PBEsol+SOC predicts that CrPd4 intermetallic in I4/m (remark: not the ground state) has a calculated E_gap of 0.0 eV.

AM05 gives RuNiP (ruthenium nickel phosphide) in P-62m a calculated E_gap of 0.0 eV.

r²SCAN50 gives WMoSe4 (tungsten molybdenum selenide) in Cm a calculated E_gap of 3.3 eV. In the lab, Mo0.5W0.5Se2 (monolayer, P63/mmc) shows an optical gap of 1.57 eV (monolayer, 300 K, photoluminescence).

DFT-HSE06 gives V2CuRuNi2Ga2 in C222 a calculated E_gap of 0.0 eV.

HISS+SOC gives ZnSiPSb in Cc (+1.5% equibiaxial strain in (001), other strain components zero) a calculated E_gap of 1.6 eV.

DFT-HSE06 gives HfRuCoAl intermetallic in F-43m a calculated E_gap of 0.6 eV.

DFT-HSE06 gives RhNi2Al3 intermetallic in P-3m1 a calculated E_gap of 0.0 eV.

SCAN+rVV10 gives Cd6S3Se2Te in R3m a calculated E_gap of 0.2 eV.

DFT-HSE06 gives Al7P4SbAs2 in P1 a calculated E_gap of 2.0 eV.

DFT-HSE06 predicts that WMoO6 (tungsten molybdenum oxide) in R3m has a calculated E_gap of 3.5 eV.

r²SCAN-L predicts that ZrGaZn2 in I4/mmm (on the lattice of ZrGaAl2) has a calculated E_gap of 0.0 eV.

DFT-HSE06 predicts that ScInSe2 (scandium indium selenide) in P63/mmc ((0001) in-plane biaxial strain of -2%) has a calculated E_gap of 0.5 eV.

SCAN gives L12 VRh3 (ε_[001] = +1.2%, uniaxial) a calculated E_gap of 0.0 eV.

DD-r²SCANH gives Sc3In3Ga2N8 (scandium indium gallium nitride) in P2/m ((010) in-plane biaxial strain of -1.2%) a calculated E_gap of 2.6 eV.

SCAN gives HfNbCN in Pmma a calculated E_gap of 0.0 eV.

HSEsol gives Sc3ZnO (scandium zinc oxide) in Pm-3m a calculated E_gap of 0.0 eV.

DD-r²SCANH predicts that cadmium germanium nitride in I-42d (+1.6% equibiaxial strain in (001), other strain components zero) has a calculated E_gap of 1.9 eV.

rVV10+SOC predicts that Na2RuI6 (sodium ruthenium iodide) in R-3 has a calculated E_gap of 0.0 eV.

DFT-HSE06 gives Sr2K2AsPO8 in Amm2 (at the lattice parameters of Sr2Ag2AsPO8) a calculated E_gap of 6.1 eV.

DFT-HSE06 predicts that InAg2Bi in Pm (at 8 GPa) has a calculated E_gap of 0.0 eV.

B3PW91 predicts that In5AlAs2Sb4 in P3m1 (+2% equibiaxial strain in (0001), other strain components zero) has a calculated E_gap of 0.4 eV.

PBE0+SOC gives Mg2SeTe in P3m1 a calculated E_gap of 3.0 eV.

N12-SX predicts that CsVOBrCl3 in P1 has a calculated E_gap of 2.2 eV.

DFT-PBEsol predicts that CsScMnCl6 (cesium scandium manganese chloride) in P312 has a calculated E_gap of 2.2 eV.

GW (G0W0 from r²SCAN) gives cadmium orthostannate in Pbam ((100) in-plane biaxial strain of +1.2%) a calculated E_gap of 1.7 eV.

GW (G0W0 from HSE06) gives InAl3P2As2 in Cmm2 (at the lattice parameters of InAl3P2Sb2) a calculated E_gap of 1.9 eV.

DFT-HSE06 predicts that Ag3Cd2BiO6 (silver cadmium bismuth oxide) in C2/m ((010) in-plane biaxial strain of -2%) (remark: doubtful) has a calculated E_gap of 0.9 eV.

DD-RSH-CAM gives Cs2Ac2SeS3 in Pm (ε_[100] = -0.8%, uniaxial) a calculated E_gap of 4.3 eV.

DFT-HSE06 predicts that LuAl in Pm-3m (-1.6% uniaxial strain along [001]) has a calculated E_gap of 0.0 eV.

HSEsol gives HfSn4S3Se7 in P3m1 a calculated E_gap of 0.8 eV.

DFT-HSE06 gives HfGeO4 in C2/m a calculated E_gap of 5.5 eV.

DFT-r2SCAN gives ZrSnO4 (zirconium tin oxide) in Cmmm (at 4 GPa) a calculated E_gap of 3.0 eV.